Calculated properties

Compound; Symmetry; Method; Volume per atom [A^3/atom]; expt.
La2Cu4ZnGa3; P-4m2; r2SCAN; 18.3; -
FeCo6; R-3m; r2SCAN; 11.1; -
Pd14InGa; P4/mmm; r2SCAN; 15.1; -
K2Pa2UTe6; C2/m; r²SCAN+rVV10; 38.3; -
Tb4RhCd; F-43m; r2SCAN; 26.1; -
C2H8AgClN2O4; P2_1/c; r²SCAN+rVV10; 9.1; volume 9.78 Å³/atom (293 K, diffraction)
CaCd(OH)2Cl2; P3m1; r²SCAN+rVV10; 15.1; -
TlAgScBr6; C2; r²SCAN+rVV10; 31.9; -